First-principles data

With PBEsol, we obtain for Fr<sub>2</sub>CuAgSO<sub>3</sub> (space group Cm, #8) a volume of 27.2 Å³/atom.
With rigid-ion Morse (force field), we obtain for TiO2-II (space group Pbcn) a volume of 10.4 Å³/atom. When TiO2 (P42/mnm) is measured, the volume is 10.41 Å³/atom (diffraction).
With AM05, we obtain for Cs<sub>2</sub>MgH<sub>4</sub> (space group I4/mmm, #139) (+0.8% [100] uniaxial strain) a volume of 20.0 Å³/atom. Experimentally, unstrained Cs2MgH4 (Pnma) has a volume of 23.59 Å³/atom (diffraction).
With LDA, we obtain for NiCu3 (space group Pm-3m) a volume of 10.6 Å³/atom.
Calculations on VTaCSe<sub>2</sub> (space group P3m1, #156) ((11-20) in-plane biaxial strain of -0.75%) with rVV10 yield a volume of 16.4 Å³/atom.
Calculations on In<sub>3</sub>BN<sub>2</sub>P<sub>2</sub> (space group P-4m2, #115) ((001) in-plane biaxial strain of -0.75%) with r2SCAN yield a volume of 16.6 Å³/atom.
With SG4, we obtain for Zn3GaO4 (space group I-42m) a volume of 12.2 Å³/atom.
Calculations on Dy<sub>4</sub>Pt<sub>4</sub>BiSb<sub>3</sub> (space group P-43m, #215) with r2SCAN yield a volume of 24.3 Å³/atom.
Calculations on Ca<sub>2</sub>Mg<sub>3</sub>Pd<sub>2</sub> (space group C2/m, #12) with HSE06 yield a volume of 23.2 Å³/atom.
Calculations on ScInZnSe<sub>3</sub> (space group Cmcm, #63) ((010) in-plane biaxial strain of -1%) with PET-OMAD-S (machine-learned potential) yield a volume of 23.2 Å³/atom.
Calculations on BaIr2Cu (space group R3m) (-3.6% biaxial strain in the (0001) plane) with r2SCAN-L yield a volume of 21.7 Å³/atom.
Calculations on Ag<sub>7</sub>Si (space group Fm-3m, #225) with r2SCAN yield a volume of 16.9 Å³/atom.
Calculations on Y6ZnAg (space group I4/mmm) with r2SCAN+SOC yield a volume of 28.5 Å³/atom.
With PBEsol, we obtain for In<sub>3</sub>SbS<sub>3</sub> (space group Cm, #8) a volume of 30.5 Å³/atom.
Calculations on In<sub>2</sub>Al<sub>2</sub>N<sub>3</sub>P (space group Pmm2, #25) with r2SCAN yield a volume of 14.9 Å³/atom.
Calculations on Fr<sub>2</sub>AgAu<sub>5</sub>S<sub>4</sub> (space group P-1, #2) with BEEF-vdW yield a volume of 34.7 Å³/atom.